vdW-DF-cx gives SnWO5 (space group I4mm) an enthalpy of formation of -1.72 eV/atom.

DFT (PBE) gives GdGaAl2O6 (space group R3) (fixed InGaAl2O6 cell) (remark: doubtful) a hole effective mass (harmonic mean over directions) of 2.027 mₑ.

DFT (PBE) gives Cu3Au-type Pt3Sn a V/N of 16.9 Å³ per atom. Measurements on it find a volume of 16.00 Å³/atom (diffraction).

DFT (PBEsol) gives Rb2CoSe2 (space group Ibam) (fixed Cs2CoSe2 cell) a density of states at the Fermi energy of 0.934 states/eV per atom, a spin polarization ratio near the Fermi energy of -100 % and a maximum site-projected spin moment of 2.149 μB.